DFT results

At the r2SCAN+D3(BJ) level, P substituting for S in 2H-NbS2 (P63/mmc) (6.25% P) shows an a of 3.379 angstrom, a c-axis lattice parameter of 11.76 angstrom, an average distance from the impurity site to the 3 nearest atoms of 2.407 angstrom and a ΔV/V (per-atom volumes) of 1.144 %. According to DFT (r2SCAN), Si3C (R3) has an a of 5.965 angstrom and a c-axis lattice parameter of 17.17 angstrom. At the DFT-PBEsol level, hexagonal LaYNi4Sn2 (P-6m2) shows an a of 4.343 angstrom and a c-axis lattice parameter of 8.866 angstrom. According to hybrid DFT (HSE06), a substitutional Lu impurity at the La site (Lu_La) in orthorhombic LaCN2F (Cmcm) (site fraction 1/6) has an a of 3.758 angstrom, a b-axis length of 8.954 angstrom, a c-axis lattice parameter of 7.738 angstrom, an average distance from the impurity site to the 9 nearest atoms of 2.509 angstrom and a ΔV/V (per-atom volumes) of -1.782 %. At the DFT-PBEsol level, a substitutional H impurity at the O site (H_O) (2-fold site) in monoclinic MgV2O6 (C2/m) (site fraction 1/36) (remark: doubtful: this method may have relaxed the cell to another structure than the given one) shows an a of 9.752 angstrom, a c-axis lattice parameter of 6.934 angstrom, a mean separation between the doped site and its nearest neighbour (NN) of 1.686 angstrom and a ΔV/V (per-atom volumes) of -1.760 %. At the DFT (r2SCAN) level, a substitutional Sb impurity at the Ta site (Sb_Ta) in orthorhombic Ta2O5 (Cmmm) (site fraction 1/8) shows an a of 3.844 angstrom, a b-axis length of 13.02 angstrom, a c-axis lattice parameter of 3.848 angstrom, an average distance from the impurity site to the 6 nearest atoms of 1.977 angstrom and a ΔV/V (per-atom volumes) of -0.181 %. According to DFT (r2SCAN), a substitutional S impurity at the O site (S_O) (site 7 of 9) in monoclinic Y2Sc4O9 (Cm) (5.56% S doping) has an a of 13.94 angstrom, a b-axis length of 3.369 angstrom, a c-axis lattice parameter of 8.371 angstrom, an average distance from the impurity site to the 4 nearest atoms of 2.615 angstrom and a ΔV/V (per-atom volumes) of 5.962 %. At the r2SCAN+rVV10 level, Na substituting for In in Bi2Te3-type In2Te3 (R-3m) (1 in 14) shows an a of 4.312 angstrom and an average distance from the impurity site to the 6 nearest atoms of 3.147 angstrom. At the DFT (r2SCAN) level, Hf substituting for Zr (next to 6 N) in Zr3Ti3C2N4 (Pmm2) (16.7% Hf) shows an a of 3.151 angstrom, a b-axis length of 4.467 angstrom, a c-axis lattice parameter of 9.461 angstrom, an average distance from the impurity site to the 6 nearest atoms of 2.208 angstrom and a ΔV/V (per-atom volumes) of -0.462 %. At the DFT (r2SCAN) level, a substitutional Cu impurity at the Pd site (Cu_Pd) in tetragonal HfPtPd2 (P4/mmm) (6.25% Cu doping) shows an a of 3.956 angstrom, a c-axis lattice parameter of 4.047 angstrom, an average distance from the impurity site to the 12 nearest atoms of 2.800 angstrom and a ΔV/V (per-atom volumes) of -0.248 %. At the hybrid DFT (HSE06) level, cubic FrTlCl3 (Fm-3m) shows an a of 11.30 angstrom, a calculated density of 4.908 g/cm³, an average nearest-neighbor distance ⟨dNN⟩ of 2.926 angstrom and a separation of the closest pair of atoms of 2.599 angstrom. According to hybrid DFT (HSE06), rhombohedral HgZn4SeTe4 (R3m) has an a of 4.344 angstrom, a c-axis lattice parameter of 53.29 angstrom, a calculated density of 6.015 g/cm³, an average nearest-neighbor distance ⟨dNN⟩ of 2.624 angstrom and a separation of the closest pair of atoms of 2.469 angstrom. According to DFT (r2SCAN), tetragonal Zr4MoIn3 (P4/mmm) has an a of 3.381 angstrom and a c-axis lattice parameter of 14.99 angstrom. According to DFT-PBEsol, monoclinic Mg4PdAg2Si (C2/m) has an a of 7.903 angstrom, a b-axis length of 4.571 angstrom, a c-axis lattice parameter of 7.994 angstrom, a calculated density of 5.448 g/cm³, an average nearest-neighbor distance ⟨dNN⟩ of 2.761 angstrom and a mean nearest-neighbour (NN) distance of silicon for a coordination number of 14 of 3.022 angstrom. At the DFT (r2SCAN) level, a substitutional La impurity at the Y site (La_Y) (8-fold site) in hexagonal Y5Ge3O (P63/mcm) (site fraction 1/20) shows an a of 8.464 angstrom, a c-axis lattice parameter of 6.307 angstrom, an average distance from the impurity site to the 8 nearest atoms of 3.120 angstrom and a ΔV/V (per-atom volumes) of 1.082 %. At the DFT (r2SCAN) level, V6W5Mo (C2/m) shows an a of 7.489 angstrom, a b-axis length of 13.02 angstrom and a c-axis lattice parameter of 4.326 angstrom. According to hybrid DFT (HSE06), trigonal RbLiSiF6 (P312) has an a of 5.079 angstrom and a c-axis lattice parameter of 6.015 angstrom. According to DFT (r2SCAN), Sr2PtPd3Si4 (C222) has an a of 6.041 angstrom, a b-axis length of 6.042 angstrom and a c-axis lattice parameter of 10.13 angstrom. According to DFT (r2SCAN), Pb substituting for Hf in HfNi2Si2 (I4/mmm) (1 in 5) has an a of 3.818 angstrom, a c-axis lattice parameter of 9.484 angstrom, an average distance from the impurity site to the 16 nearest atoms of 3.018 angstrom and a ΔV/V (per-atom volumes) of 3.603 %. According to DFT-PBEsol, tetragonal AgGaTe2 (I-42d) has an a of 6.262 angstrom, a c-axis lattice parameter of 12.14 angstrom, a calculated density of 6.038 g/cm³, an average nearest-neighbor distance ⟨dNN⟩ of 2.662 angstrom and a mean nearest-neighbour (NN) distance of silver for a coordination number of 4 of 2.731 angstrom. Measurements on it find a = 6.29, c = 11.95 Å (experiment) and a density of 6.05 g/cm³ (chalcopyrite, X-ray). At the hybrid DFT (HSE06) level, CdHg2Zn2Se5 (R3m) shows an a of 4.222 angstrom, a c-axis lattice parameter of 52.05 angstrom, a calculated density of 6.442 g/cm³, an average nearest-neighbor distance ⟨dNN⟩ of 2.560 angstrom and a separation of the closest pair of atoms of 2.461 angstrom. According to DFT-PBEsol, orthorhombic Co2Si has an a of 4.807 angstrom, a b-axis length of 3.670 angstrom and a c-axis lattice parameter of 6.972 angstrom. Experiment gives Co2Si (Pnma) a = 4.918, b = 3.738, c = 7.109 Å (diffraction, on the paper's own axes). At the DFT (r2SCAN) level, a substitutional Mg impurity at the In site (Mg_In) in rhombohedral Ir3InB (R-3m) (site fraction 1/7) shows an a of 5.844 angstrom, a c-axis lattice parameter of 7.157 angstrom, an average distance from the impurity site to the 12 nearest atoms of 2.908 angstrom and a ΔV/V (per-atom volumes) of -0.562 %. At the DFT (r2SCAN) level, a substitutional Cd impurity at the Zn site (Cd_Zn) in monoclinic La3Pt4Zn4 (C2/m) (site fraction 1/12) shows an a of 8.612 angstrom, a b-axis length of 14.50 angstrom, a c-axis lattice parameter of 4.145 angstrom, an average distance from the impurity site to the 10 nearest atoms of 3.004 angstrom and a ΔV/V (per-atom volumes) of 1.093 %.